TiO$_{2}$ (P3$_{1}$21, No. 152)
functional: PBE+U
atomic volume: 20 Å³ per atom
lab value: TiO2 (P42/mnm): volume 10.39 Å³/atom (diffraction)

PtAgCuAl (Pmmm, No. 47), uniaxially strained by -0.5% along [010]
functional: TPSS
calculated bandgap: 0.0 eV

YFeO$_{3}$ (Pm-3m, No. 221)
functional: r2SCAN
density of states within about 0.2 eV of the Fermi energy: 0.328 states/eV per atom
spin polarization near the Fermi level: -43.91 %
largest local magnetic moment (spin contribution): 3.136 μB

CuAu-I ordered InGaAs$_{2}$, biaxially strained by -0.75% in the (001) plane
functional: PBE
strain energy: 0.824 meV atom⁻¹
mean in-plane stress σ$_{∥}$ (positive = tensile): -0.640 GPa